ordered Al0.75In0.25N in Cm, +1.5% strain applied along the [010] axis by DFT-PBEsol -> conduction-band effective mass 0.23 m₀
SnZrHf2S8 in P-42m, at 5 gigapascals by HSEsol -> calculated E_gap 1.53 eV
Ga3AlO6 in Cm by WC -> conduction-band effective mass 0.26 m₀
NiIBr, free-standing 2D crystal, isotropic in-plane strain of +1% by DFT-PBEsol -> total magnetic moment per atom 0.67 μB/atom
BP, free-standing 2D crystal by DFT-HSE06 -> calculated Eg (direct) 1.348 eV
CuAu-ordered InAgSe2 in P-4m2, -1.5% isotropic strain within the (110) plane by DFT-PBEsol -> cell volume per atom 27.0 Å³/atom [observed: unstrained InAgSe2 (I-42d): volume = 27.00 Å³/atom (diffraction)]
Ni3Pd2PtSi3 in Amm2, -1.6% isotropic strain within the (010) plane by PET-OMAD-S (machine-learned potential) -> strain energy per atom 4.640 meV/atom, average in-plane normal stress (+ tensile, − compressive) -3.921 GPa
V2Co3PtSi2 in Pm by PET-OMat-S (machine-learned potential) -> Voigt–Reuss–Hill shear modulus 50.69 GPa, VRH-averaged elastic modulus E 138.3 GPa, Poisson's ratio νH in the Hill approximation 0.364, vL (polycrystal) 5.195 km/s, S-wave velocity of the polycrystalline material 2.399 km/s, Debye temperature from elastic constants 346.8 K
ScInTl2F6 in Fm-3m by PET-OMat-S (machine-learned potential) -> cell volume per atom 19.9 Å³/atom
cubic perovskite TiCaO3, at 1.5 gigapascals by RPBE (remark: doubtful) -> hole eff. mass (directional harmonic avg.) 1.173 m₀
ZrC in Fm-3m, in the NbC lattice by DFT-PBEsol -> incompressibility 408 GPa [observed: unstrained ZrC (rock salt, Fm-3m): bulk modulus = 223 GPa (single crystal, from measured single-crystal elastic constants)]
NbTi2Ge6 in C222 by DFT-r2SCAN -> maximum first-shell Ge–neighbour separation r_max 2.900 Å